BaSnS2 in P21/m by r2SCAN meta-GGA => mean atomic volume 29.6 Å³/atom; vs observed: BaSnS2 (P21/c): volume = 28.57 Å³/atom (diffraction)
CoPd3Si8 in Pm-3m, No. 221 by AM05 => enthalpy of formation -0.39 eV per atom
cadmium telluride (CdTe) in C2, No. 5 by HSEsol => theoretical bandgap 0.88 eV; vs observed: CdTe (cubic, F-43m): band gap = 1.44 eV (direct)
Cu2NiPbO4 in P2/m, No. 10 by PBEsol+SOC (remark: not the ground state) => density of states within about 0.2 eV of the Fermi energy 0.159 states/eV per atom, largest atomic spin magnetic moment 1.467 μB, magnitude of the largest atomic orbital magnetic moment 0.125 μB